Calculations on GaRu2Sc [Fm-3m, No. 225] (keeping the ScCu2Ga lattice) with HSE yield an electronic density of states near the Fermi level (within about 0.2 eV) of 0.796 states/eV per atom and a mean Fermi velocity ⟨vF⟩ of 4.702 10⁵ m/s.
Calculations on diphosphorus triselenide [P-3m1, No. 164] with rev-vdW-DF2 yield a calculated smallest direct gap of 0.354 eV.
Calculations on HgMgS2 [Pmn2_1, No. 31] with HSE yield a ρ of 5.308 g/cm³, a nearest-neighbor distance averaged over all atoms of 2.397 Å, a unit-cell parameter a of 3.810 Å, a cell parameter along the b axis of 7.795 Å, a c lattice constant of 6.089 Å and a first-shell ⟨d⟩ at the S site of 2.630 Å.
Calculations on HfS6TiZr [Cm, No. 8] with HSE06+D3(BJ) yield a volume per atom of 20 Å^3/atom.
With r²SCAN, we obtain for C3N2V6 [C2/m, No. 12] a ΔHf of -0.9 eV per atom.
With HSE, we obtain for Ga3Ge2O14Pb3Sb [P321, No. 150] (remark: without LO-TO splitting) a highest optical phonon frequency at Γ of 850 cm-1.
With r²SCAN, we obtain for Ca3F8Pb [Pm-3m, No. 221] a unit-cell parameter a of 5.569 Å, a ρ of 4.610 g/cm³, a nearest-neighbor distance averaged over all atoms of 2.393 Å, a shortest F–neighbor distance in the first coordination shell of 2.384 Å and a longest F–X distance (X = first-shell neighbor) of 2.885 Å.
Calculations on cobalt monoboride [I4_1/amd, No. 141] with MACE-MPA-0 (machine-learned potential) yield a structural energy difference relative to the Cmcm form of -5.61 meV atom⁻¹.
Calculations on SrZrAg2 [P4/mmm] with HSE yield a lowest optical-branch frequency at the BZ center (negative for an imaginary mode) of 71.75 cm-1.
With HSE, we obtain for Nb2MoAu [Fm-3m] (remark: doubtful: the cell is unstable against strain in DFT) a Voigt–Reuss–Hill shear modulus of 24.18 GPa, a Hill-averaged Young's modulus of 69.93 GPa, a C11 of 221.9 GPa, a C12 of 211.8 GPa, a C44 of 58.68 GPa and a Poisson's ratio νH in the Hill approximation of 0.446.
With HSE, we obtain for V2W [Fd-3m, No. 227] an electronic density of states near the Fermi level (within about 0.2 eV) of 0.386 states/eV per atom, a Voigt–Reuss–Hill shear modulus of 104.2 GPa, a Hill-averaged Young's modulus of 276.1 GPa, a C11 of 407.5 GPa, a C12 of 189.5 GPa and a C44 of 101.2 GPa.
Calculations on nickel cyanamide [R-3m, No. 166] with r²SCAN yield a ρ of 4.171 g/cm³, a nearest-neighbor distance averaged over all atoms of 1.447 Å, a unit-cell parameter a of 3.133 Å, a c lattice constant of 13.87 Å and a mean bond length between the Ni site and its 6 nearest neighbours of 2.110 Å.
With r²SCAN, we obtain for CsH2PdRb [R3m, No. 160] (remark: doubtful) a harmonic average of the effective mass of holes over crystal directions of 3.622 m_e.
With MS0, we obtain for zircon scandium orthovanadate a volume per atom of 12 Å^3/atom. Measurements on it find a volume of 11.72 Å³/atom (diffraction).
Calculations on InPdTi [P6_3/mmc, No. 194] (keeping the TiPdAl lattice) with HSE yield a calculated bandgap of 0.0 eV.
With MACE-MPA-0 (machine-learned potential), we obtain for AlGaHf2 [Fm-3m, No. 225] a volume per atom of 19 Å^3/atom.